hexagonal lanthanum(III) bromide by r2SCAN meta-GGA -> calculated maximum gap around the Fermi energy 3.543 eV, calculated E_LUMO − E_HOMO 3.543 eV [experiment: optical gap 5.4 eV (10 K, synchrotron luminescence excitation spectra)]
scandium gallium nitride Sc₅Ga₂N₇ (C2/m), neutral Ga-site vacancy (V_{Ga}), 42 atoms per supercell by DFT (PBEsol) -> calculated maximum gap around the Fermi energy 0.985 eV, calculated E_LUMO − E_HOMO 0.000 eV
cesium mercury tin telluride Cs₂HgSnTe₄ (I4̄2m), substitutional In on the Hg site (In_{Hg}), site fraction 1/4 by r²SCAN+D3(BJ) -> calculated maximum gap around the Fermi energy 0.828 eV, calculated E_LUMO − E_HOMO 0.000 eV
ZnSnSi₂O₇ (C2/c) by GW (G0W0@HSE06) -> calculated maximum gap around the Fermi energy 5.982 eV, calculated E_LUMO − E_HOMO 5.982 eV
magnesium beryllium nitride MgBe₂N₂ (P3̄m1), neutral N-site vacancy (V_{N}), 45 atoms per supercell by HSE06 hybrid DFT -> calculated maximum gap around the Fermi energy 2.930 eV, calculated E_LUMO − E_HOMO 1.037 eV, net spin magnetization integrated over the cell 1 μ_B, max. atomic spin moment ms 0.072 μ_B
CdHg₂S₂Se (Cmc2₁) by r²SCAN+SOC -> calculated maximum gap around the Fermi energy 0.246 eV, calculated E_LUMO − E_HOMO 0.246 eV
rubidium calcium bromide Rb₂CaBr₄ (C2/m) by HSE06 hybrid DFT -> calculated maximum gap around the Fermi energy 5.323 eV, calculated E_LUMO − E_HOMO 5.323 eV
gadolinium fluorosulfide (GdSF) (P4/nmm), substitutional As on the S site (As_{S}), site fraction 1/8 by DFT (PBEsol) -> calculated maximum gap around the Fermi energy 0.452 eV, calculated E_LUMO − E_HOMO 0.000 eV [experiment: undoped GdSF (P4/nmm): band gap 2.53 eV (optical absorption edge)]
delafossite silver aluminum oxide (R3̄m), substitutional Cu on the Al site (Cu_{Al}), site fraction 1/7 by HSE06 hybrid DFT (remark: doubtful) -> calculated maximum gap around the Fermi energy 1.764 eV [experiment: undoped AgAlO2 (3-layer polytype, R-3m): band gap 3.2 eV (powder, diffuse reflectance)]
SrYAuSe3 (Cmcm) by AM05 -> calculated maximum gap around the Fermi energy 1.084 eV, calculated E_LUMO − E_HOMO 1.084 eV
Sc3MoO6 (R-3), Hf substituting for Sc, 1 in 12 by HSE06 hybrid DFT -> calculated maximum gap around the Fermi energy 1.596 eV, max. atomic spin moment ms 1.927 μ_B
InGaO₃ II, substitutional Re on the Ga site (Re_{Ga}), with 12.5% rhenium by r2SCAN meta-GGA -> calculated maximum gap around the Fermi energy 1.838 eV, calculated E_LUMO − E_HOMO 0.000 eV [experiment: undoped InGaO3 (β-Ga2O3 type, C2/m): band gap 3.3 eV (approximate)]
Hg2Zn2S3Se (Pm), Te substituting for S (site 2 of 3), 1 in 12 by SCAN0 -> calculated maximum gap around the Fermi energy 2.124 eV, calculated E_LUMO − E_HOMO 2.124 eV
LiSO3F (C2/m), Na substituting for Li, 1 in 8 by HISS -> calculated maximum gap around the Fermi energy 9.219 eV, calculated E_LUMO − E_HOMO 9.219 eV
2H-silicon carbide (P6₃mc), substitutional S on the C site (S_{C}), site fraction 1/18 by HLE16 -> calculated maximum gap around the Fermi energy 2.637 eV, calculated E_LUMO − E_HOMO 0.000 eV [experiment: undoped SiC (2H, P63mc): band gap 3.3 eV (indirect)]
InAl7P2As6 (R3m), Sn substituting for P (next to 3 Al and 1 In), 1 in 6 by HSE06 hybrid DFT -> calculated maximum gap around the Fermi energy 1.741 eV, calculated E_LUMO − E_HOMO 0.000 eV
Pb₇S₂Te₅ (P1̄), substitutional Ge on the Pb site (Ge_{Pb}) (next to 3 S and 3 Te), site fraction 1/14 by HSE06 hybrid DFT (remark: doubtful: the cells may differ in a second way, such as a distortion that only some of them made, so their differences needn't come from the stated change) -> calculated maximum gap around the Fermi energy 1.153 eV, calculated E_LUMO − E_HOMO 1.153 eV
InAl₅P₂As₄ (P1) by DFT-LDA -> calculated maximum gap around the Fermi energy 1.456 eV, calculated E_LUMO − E_HOMO 1.456 eV
alpha-SrSiO3 (C2/c), Ba substituting for Sr (site 1 of 2), 1 in 6 by WC -> calculated maximum gap around the Fermi energy 4.741 eV, calculated E_LUMO − E_HOMO 4.741 eV
Hg₃Zn₃Se₄Te₂ (Cm), neutral Zn self-interstitial (Znᵢ), 36 atoms per supercell by HSE12 (remark: doubtful: the step to a band edge, which was taken from another method's bands, may not hold here) -> calculated maximum gap around the Fermi energy 1.083 eV, calculated E_LUMO − E_HOMO 1.083 eV
Mg3HfTi2N6 (C2/m), neutral N interstitial, 48-atom cell by HSE06 hybrid DFT -> calculated maximum gap around the Fermi energy 1.179 eV, calculated E_LUMO − E_HOMO 1.179 eV, net spin magnetization integrated over the cell 1 μ_B, max. atomic spin moment ms 0.345 μ_B
SrH4N2 (Fddd) by LAK -> calculated maximum gap around the Fermi energy 2.649 eV, calculated E_LUMO − E_HOMO 2.649 eV
zirconium lead oxide Zr₃PbO₈ (I4̄2m), neutral Zr-site vacancy (V_{Zr}) (4-fold site), 24 atoms per supercell by HSE06 hybrid DFT -> calculated maximum gap around the Fermi energy 2.227 eV, calculated E_LUMO − E_HOMO 2.227 eV, net spin magnetization integrated over the cell 4 μ_B, max. atomic spin moment ms 0.846 μ_B
scheelite calcium tungsten oxide, substitutional Pb on the Ca site (Pb_{Ca}), with 12.5% lead by DD-RSH-CAM -> calculated maximum gap around the Fermi energy 6.513 eV, calculated E_LUMO − E_HOMO 6.513 eV